Crystal & Symmetry & Case & Functional & Remark & Result & experimental value \\
\hline
HfTiMoCo & #99 & - & GGA-PBEsol & - & net magnetic moment μ 0.03 Bohr magnetons per atom & - \\
Hf$_3$ZrSn$_2$ & #115 & (001) in-plane biaxial strain of -0.5% & PET-OMat-S (machine-learned potential) & - & V/N 22.6 A^3/atom & - \\
CaTlSbBr2Cl4 & C2 & +3% uniaxial strain along [001] & GGA-PBEsol & - & lowest zone-center optical phonon frequency (negative if imaginary) 25.99 cm-1; one-third of the trace of the high-frequency dielectric tensor 3.805; static refractive index n(0) averaged over directions 1.951 & - \\
SnH$_4$ (stannane) & #15 & - & HSE06+D3 & doubtful: two programs disagree under rVV10 & V/N 16.6 A^3/atom & - \\
Ca$_3$Zn$_2$P$_4$ & #12 & - & r²SCAN & - & density 3.406 g/cm3; mean nearest-neighbor separation 2.557 Å; a-axis length 15.06 Å; b 4.048 Å; cell parameter along the c axis 6.514 Å; angle between the a and c axes of the conventional cell 113.0 deg & - \\
HfTi$_2$C$_3$ & #164 & - & HSE & - & density of states within about 0.4 eV of the Fermi energy 0.079 states/eV per atom; Voigt–Reuss–Hill shear modulus 85.05 GPa; VRH Young's modulus 223.9 GPa; elastic modulus C$_{11}$ 264.6 GPa; elastic modulus C$_{12}$ 206.8 GPa; elastic modulus C$_{13}$ 93.37 GPa & - \\
CaAg$_2$S$_2$ & #139 & - & r²SCAN & - & m$_e$* 0.19 m_e & - \\
MgZnO2 & Cmmm & +1.5% biaxial strain in the (001) plane & MS1 & - & theoretical electronic band gap 2.30 eV & Mg0.5Zn0.5O (alloy): band gap 4.5 eV (film, metastable solid solution) \\
Al$_4$GaN$_5$ & #71 & - & OFR2 & - & ΔE$_f$ -1.16 eV atom⁻¹ & - \\
WMo$_2$ & #123 & - & DFT-LDA & - & V/N 15.1 A^3/atom & - \\
SiO$_2$ (silica) & #14 & (001) in-plane biaxial strain of -1.6% & r²SCAN & without LO-TO splitting & highest phonon wavenumber at q = 0 (without LO–TO splitting) 1213 cm-1 & unstrained SiO2 (P42/mnm): highest zone-centre phonon 966.2 cm⁻¹ (Raman) \\
BaZn2Si2 & I4/mmm & - & TM & - & ΔE$_f$ -0.35 eV atom⁻¹ & - \\
Pt$_3$Au$_2$Cu & #164 & ε_[1$\bar{1}$00] = -1%, uniaxial & GGA-PBEsol & - & V/N 15.1 A^3/atom & - \\
Ag$_2$Pb$_2$S$_3$ & #12 & - & PET-OMAD-S (machine-learned potential) & - & ΔE$_f$ -0.29 eV atom⁻¹ & - \\
LaW$_2$Si$_2$C & #123 & - & rev-vdW-DF2 & - & V/N 16.4 A^3/atom & - \\
HfTaAsP & #187 & - & DFT-LDA & - & density of states within about 0.2 eV of the Fermi energy 0.425 states/eV per atom & - \\